Simulation summary

Within DFT (r2SCAN), Ni3As2 (space group Ibam) is found to have a density of 8.21 g/cm³, an energy above competing phases of 31 meV/atom, a cohesive energy of 4.19 eV/atom and a states at Fermi level of 0.45 per eV per atom. Experiment gives Ni3As2 (tetragonal) a density of 7.86 g/cm³ (273 K). NdPt3B (space group P4mm) was studied in phonons alone in PBEsol, at 300 K, where its mean free path of electrons at 300 K equals 34.3 nm. Within Boltzmann equation in r2SCAN, Al2SiTe (space group Pna21) (temperature: 300) is found to have a mean lattice thermal conductivity in r2SCAN at 300 K of 11.71 W/(m K), a lattice thermal conductivity in its worst direction at 300 K by the Boltzmann equation in r2SCAN of 11.26 W/(m K), a ratio of the best direction's lattice thermal conductivity to the worst's at 300 K by the Boltzmann equation in r2SCAN of 1.11, a mean width of the phonons, as a share of their frequency, at 300 K by the Boltzmann equation in r2SCAN of 0.74 % and a share of the lattice thermal conductivity that is tunnelling between modes at 300 K by the Boltzmann equation in r2SCAN of 0.75 %. ordered Mg₀.₂₅Cd₀.₇₅S(010) surface (space group Pmn2₁, orthorhombic) was studied in r2SCAN+rVV10, where its surface energy equals 0.55 J/m2. Within hybrid DFT (HSE06), CuLiO (space group I4/mmm, tetragonal) (temperature: 300) is found to have a lattice thermal conductivity in its best direction at 300 K by the Boltzmann equation in HSE06 of 7.65 W/(m K), a mean lattice thermal conductivity with one isotope of each element at 300 K by the Boltzmann equation in HSE06 of 7.19 W/(m K), a share of the heat-carrying phonons' scattering that is by four-phonon collisions at 300 K by the Boltzmann equation in HSE06 of 10.7 %, a free path beyond which half of the heat is carried at 300 K by the Boltzmann equation in HSE06 of 46.3 nm, a lattice thermal conductivity along a at 300 K by the Boltzmann equation in HSE06 of 7.65 W/(m K) and a lattice thermal conductivity along b at 300 K by the Boltzmann equation in HSE06 of 7.65 W/(m K). half-Heusler SnNiHf (space group F4̄3m, cubic) was studied in DFT (r2SCAN), where its lattice thermal conductivity in its best direction at 300 K by the Boltzmann equation in r2SCAN equals 19.05 W/(m K). Within Boltzmann equation in r2SCAN+rVV10, PdTe2 (space group P-3m1) is found to have a share of the lattice thermal conductivity that is tunnelling between modes at 300 K by the Boltzmann equation in r2SCAN of 0.69 % and a mean width of the phonons, as a share of their frequency, at 300 K by the Boltzmann equation in r2SCAN of 0.98 %. Within PBE0, SnMgLa₂O₆ (space group P2₁/c, monoclinic) is found to have a net moment of 0.00 μB/atom. Within PBE0, SnZrO₄ (space group P2/c, monoclinic) is found to have a calculated band gap of 6.06 eV. In₃La₉C₂ (space group P3̄m1, trigonal) was studied in DFT (r2SCAN), where its shear modulus equals 31 GPa and its Young's modulus equals 76 GPa. DyMg2Cr3S8 (space group R-3m) was studied in hybrid DFT (HSE06), where its highest vibration at Γ, without the longitudinal shift, in HSE06 equals 377 cm⁻¹, its strength of the strongest infrared line in HSE06 equals 1334 km/mol per formula unit, its strength per volume of all the infrared lines in HSE06 equals 18.83 km/mol per Å³ and its share of the strongest infrared line in the strength of all, in HSE06 equals 25 %. IrMo₃(211) surface (space group Pm3̄n, cubic) was studied in DFT (r2SCAN), where its surface energy equals 2.96 J/m2. Within r2SCAN+rVV10, the (120) surface of C6O3N6 (space group P212121) is found to have an ionization energy of 7.94 eV. Within DFT (r2SCAN), In₅Cd₂Mg₅ (space group C2/m, monoclinic) is found to have a bulk modulus of 47 GPa. GaCu₇ (space group Fm3̄m, cubic) was studied in DFT (r2SCAN), where its energy of formation equals -0.05 eV/atom. CuS₂Br₆(010) surface (space group P1̄, triclinic) was studied in r2SCAN+rVV10, where its work function equals 5.45 eV. SrGeTeO₆ (space group P312, trigonal) was studied in hybrid DFT (HSE06), where its calculated band gap equals 5.13 eV. In₄S (space group I4/m, tetragonal) (wavelength: 193, thickness: 10) was studied in r2SCAN+rVV10, where its least plasma energy over polarisations equals 6.13 eV, its ratio of the second-greatest to the greatest of the three principal plasma energies equals 0.87, its reflectance at 193 nm equals 64 %, its plasmonic quality −ε1/ε2 at 193 nm equals 1.57, its lightness L* equals 86 and its redness a* equals -1. Pd₃Rh₃Zr₂ (space group Pmmm, orthorhombic) was studied in DFT (r2SCAN), where its shear modulus equals 96 GPa and its Young's modulus equals 248 GPa. Ba₃Ge₂As₄ (space group P2₁/c, monoclinic) was studied in r2SCAN+rVV10, where its volume equals 30.5 Å³/atom. Within hybrid DFT (HSE06), Ba3MnNb2O9 (space group P-3m1) (remark: without scattering by spins) is found to have a lattice thermal conductivity along a at 300 K by the Boltzmann equation in HSE06 of 3.55 W/(m K), a lattice thermal conductivity along b at 300 K by the Boltzmann equation in HSE06 of 3.55 W/(m K), a lattice thermal conductivity along c at 300 K by the Boltzmann equation in HSE06 of 2.87 W/(m K), a mean lattice thermal conductivity with one isotope of each element at 300 K by the Boltzmann equation in HSE06 of 3.33 W/(m K) and a lattice thermal conductivity in its best direction at 300 K by the Boltzmann equation in HSE06 of 3.55 W/(m K). Zr2SnO6 (space group P-31m) was studied in B3LYP (remark: without LO-TO splitting), where its top optical phonon equals 694 cm-1. Sc₄GeTe₃ (space group R3̄m, rhombohedral) (spin-orbit: if heavy) was studied in the Boltzmann equation for a metal (r2SCAN, scaled by Ziman's formula, with PBEsol's spin-orbit correction), where its phonon-limited resistivity at 77 K by Ziman's formula equals 10.16 μΩ cm. Within DFT (r2SCAN), HgAg₂GeTe₃S(010) surface (space group Cm, monoclinic) is found to have a surface energy of 0.31 J/m2. pyrochlore Nb₂Hg₂O₇ was studied in hybrid DFT (HSE06), where its calculated least direct gap equals 2.65 eV, its calculated band gap with spin-orbit coupling equals 1.99 eV, its density equals 8.13 g/cm³ and its energy above competing phases equals 4 meV/atom. In the lab, it shows a band gap of 1.8 eV. SnHgK₂Se₄(110) surface (space group I4̄2m, tetragonal) was studied in DFT (r2SCAN), where its surface energy equals 0.23 J/m2. Within G0W0 from r2SCAN, 1T-GeI₂ is found to have an electrons' onset of fast impact ionisation by G0W0 of 5.41 eV, a calculated band gap by G0W0, as the ionisation rates use it of 2.86 eV, a holes' onset of fast impact ionisation by G0W0 of 7.0 eV and a lifetime of electrons 15 eV above the conduction bottom by G0W0 of 0.48 fs. Measurements on it find a band gap of 2.59 eV (optical measurement). Within DFT (r2SCAN), Pb₂O₃(101̄) surface (space group P2₁/c, monoclinic) is found to have a surface energy of 0.54 J/m2. Within DFT (r2SCAN), Bi₇La₃ (space group Cmmm, orthorhombic) is found to have a net moment of 0.00 μB/atom. Within phonons alone in r2SCAN, at 300 K, MoGeSi (space group P4/nmm, tetragonal) is found to have a mean free path of electrons at 300 K in r2SCAN of 31.7 nm. Within r2SCAN, on the structure from r2SCANh, of the electrons alone, at long wavelengths, ordered Hg₀.₂Cd₀.₈Te (space group I4̄, tetragonal) is found to have a refractive index in r2SCAN of 2.908 and a birefringence in r2SCAN of 0.001. ordered Mg₀.₂₅Zn₀.₇₅O (space group Cm, monoclinic) was studied in HSE06 with spin-orbit coupling where it matters, averaged at 300 K, over all directions, where its mean hole mass in HSE06 equals 2.14 mₑ.